First-principles data

crystal & symmetry & observed & functional & result \\
\hline
Ag2SeTeTl2 & P-6m2, hexagonal & - & MACE-MPA-0 (machine-learned potential) & minimum optical phonon frequency ω_min at the Γ point (imaginary modes negative) 15.84 cm⁻¹ \\
IrLu & P6_3/mmc, hexagonal & IrLu (cubic, CsCl type, Pm-3m): Debye temperature = 254.7 K (calorimetric, relaxation calorimetry) & optB88-vdW & ΘD (elastic) 208.2 K \\